First-principles data

* Cu2O [Pn-3m]: WC theoretical smallest direct gap 0.559 eV [experiment: band gap = 2.17 eV (cuprite, single crystal, 1.2 K, optical absorption)]
* CaZn$_{2}$Sb$_{2}$ [P$\bar{3}$m1], at 2 GPa: PBE density of states within about 0.2 eV of the Fermi level 0.041 states/eV per atom
* Sr$_{2}$GeVO$_{6}$ [P$\bar{3}$m1]: PBEsol formation energy -2.39 eV per atom
* Ge$_{5}$SnN$_{8}$ [Pm]: PBEsol mean electron effective mass 0.20 electron masses
* Al$_{2}$TeSe [R3m]: LDA hole mass (harmonic mean over directions) 0.291 m_e
* EuCu$_{4}$P$_{2}$ [P4$_{2}$/mnm]: PBE+U lattice constant a 7.408 Å, lattice constant c 3.850 Å
* Ca$_{2}$CuO$_{2}$Cl$_{2}$ [I4/mmm], under biaxial strain of +2.4% in the (001) plane: PET-OMAD-S (machine-learned potential) energy relative to the unstrained cell 10.49 meV/atom, mean in-plane stress, positive in tension 4.356 GPa
* Cs$_{2}$Au$_{2}$Br$_{3}$Cl$_{3}$ [Fmm2]: PBEsol (remark: doubtful) theoretical band gap 0.43 eV
* NbMoTe$_{3}$ [P2$_{1}$/m]: vdW-DF-cx density of states within about 0.2 eV of the Fermi level 0.552 states/eV per atom
* MoCo [P4/mmm]: r2SCAN net magnetic moment 0.78 μB per atom
* Hf2TiCrN4 [P2/m]: PBE formation energy -1.39 eV per atom
* InGa$_{2}$N$_{3}$ [I$\bar{4}$m2], uniaxially strained by -1% along [001]: PBEsol mean transverse strain 0.376 %
* BaI$_{2}$ [Pnma]: PBEsol density 5.368 g/cm³, mean distance to the nearest neighbour 3.467 Å, lattice constant a 8.763 Å, lattice constant b 5.226 Å, lattice constant c 10.57 Å, mean distance from the I site to its first shell of neighbours 3.812 Å [experiment: density = 5.15 g/cm³ (printed as specific gravity), a = 8.922, b = 5.304, c = 10.695 Å (quoted from Brackett et al., on the paper's own axes)]
* GaAl$_{3}$N$_{4}$ [P$\bar{4}$3m]: PBE+D3(BJ) hole mass (harmonic mean over directions) 1.007 m_e
* SnSi3 [R3m], +3% uniaxial strain along [0001], other dimensions held: PBEsol lowest optical phonon at the zone centre (negative if imaginary) 79.99 cm⁻¹
* HfPtSe$_{4}$, 2D form: PW91 theoretical band gap 0.86 eV
* Mn$_{2}$NbVO$_{7}$ [Ima2]: PBE+U lattice constant a 7.037 Å, lattice constant b 10.16 Å, lattice constant c 7.430 Å
* CuPt-ordered InAlP$_{2}$, under biaxial strain of -1.2% in the (0001) plane: HSE06@PBE theoretical band gap 1.93 eV [experiment: Al0.5In0.5P (alloy, F-43m): smallest direct gap = 2.69 eV (film, 5 K)]
* Li$_{3}$Au [Fm$\bar{3}$m]: PBEsol formation energy -0.37 eV per atom
* HfSiN$_{2}$O [P2$_{1}$]: PBE mean distance from the Hf site to its 4 nearest neighbours 2.027 Å
* trigonal Se [P3$_{1}$21], under biaxial strain of +3% in the (0001) plane: r2SCAN+D3(BJ) lattice constant c 4.962 Å, density 4.614 g/cm³, mean distance to the nearest neighbour 2.374 Å, shortest distance from Se to its first shell of neighbours 2.374 Å, longest distance from Se to its first shell of neighbours 2.374 Å, strain normal to the (0001) plane -1.207 % [experiment: unstrained Se (P3121): a = 4.36, c = 4.95 Å (298 K, crystalline); unstrained Se (gray (metallic), hexagonal, P3121): density = 4.81 g/cm³ (293 K)]
* Ni, ferromagnetic (001) planes stacked antiferromagnetically: PBEsol largest spin moment on one atom 0.001 μB, energy relative to the ferromagnetic start 61.84 meV per Ni atom [experiment: Ni (fcc, Fm-3m): ordered moment = 0.6 μB (for Ni, 0 K, neutron diffraction)]
* InAlPAs [Pmm2]: HSE06 theoretical band gap 1.81 eV
* HfWO$_{5}$ [I4mm]: PBEsol formation energy -2.64 eV per atom
* SnSi4C [Cm]: PBEsol (remark: doubtful) density of states within about 0.4 eV of the Fermi level 0.125 states/eV per atom
* YScAl$_{2}$N$_{4}$ [Pmm2]: PBE lattice constant a 3.079 Å, lattice constant b 4.592 Å, lattice constant c 6.189 Å, density 4.627 g/cm³, mean distance to the nearest neighbour 2.112 Å, shortest distance from Al to its first shell of neighbours 2.032 Å
* inverse Heusler Mn$_{2}$CoAl [F$\bar{4}$3m], ε$_{biax}$ = +2.4% in the (001) plane, all other strains zero: PBEsol (remark: doubtful) lowest optical phonon at the zone centre (negative if imaginary) 233.1 cm⁻¹
* Co$_{5}$Ge$_{2}$Si$_{3}$ [P4/mmm], at 4 GPa: PBEsol lattice constant a 2.733 Å, lattice constant c 14.52 Å, density 8.028 g/cm³, mean distance to the nearest neighbour 2.384 Å, shortest distance from Co to its first shell of neighbours 2.331 Å, longest distance from Co to its first shell of neighbours 2.733 Å
* Sr$_{2}$PH [P4/mmm]: r2SCAN density of states within about 0.2 eV of the Fermi level 0.029 states/eV per atom
* Na$_{8}$Ni$_{5}$O$_{10}$ [Cm]: PBE+U net magnetic moment 0.09 μB per atom
* Sn2SiGeO8 [Imm2]: PBEsol theoretical smallest direct gap 1.642 eV
* Zr$_{3}$HfO$_{8}$ [P$\bar{4}$m2], ε$_{biax}$ = +2.25% in the (001) plane, all other strains zero: GW (G0W0@PBE) theoretical smallest direct gap 5.358 eV